Simulation summary

formula, symmetry, case, theory, remark, highest phonon wavenumber at q = 0 (without LO–TO splitting) [cm^-1], lab value
TaNb2C3, "Amm2, #38", -, PET-OMat-S (machine-learned potential), without LO-TO splitting, 515, -
Sc2AlN3, "I4/mmm, #139", +3% [110] uniaxial strain, SevenNet-0+D3(BJ) (machine-learned potential), without LO-TO splitting, 726, -
Mg2ZrSiO6, R3, -, SevenNet-0 (machine-learned potential), without LO-TO splitting, 681, -
Cs3NbO8, "I-42m, #121", at the lattice parameters of Rb3NbO8, r²SCAN, without LO-TO splitting, 921, -
wurtzite ZnS, -, "+2.4% (0001) biaxial strain, out-of-plane dimension fixed", GGA-PBE, without LO-TO splitting, 307, "unstrained ZnS (F-43m): highest zone-centre phonon 278 cm⁻¹ (at 16 K, by Raman scattering)"
zinc-blende HgS, -, -, PBEsol+U, without LO-TO splitting, 167, "HgS (F-43m): highest zone-centre phonon 177 cm⁻¹ (film, optical spectra)"
ordered InP0.5As0.25Sb0.25, "R3m, #160", -, PBEsol+D3(BJ), without LO-TO splitting, 324, -
ordered InP0.5As0.5, "P-4m2, #115", -, PET-OMAD-S (machine-learned potential), without LO-TO splitting, 297, -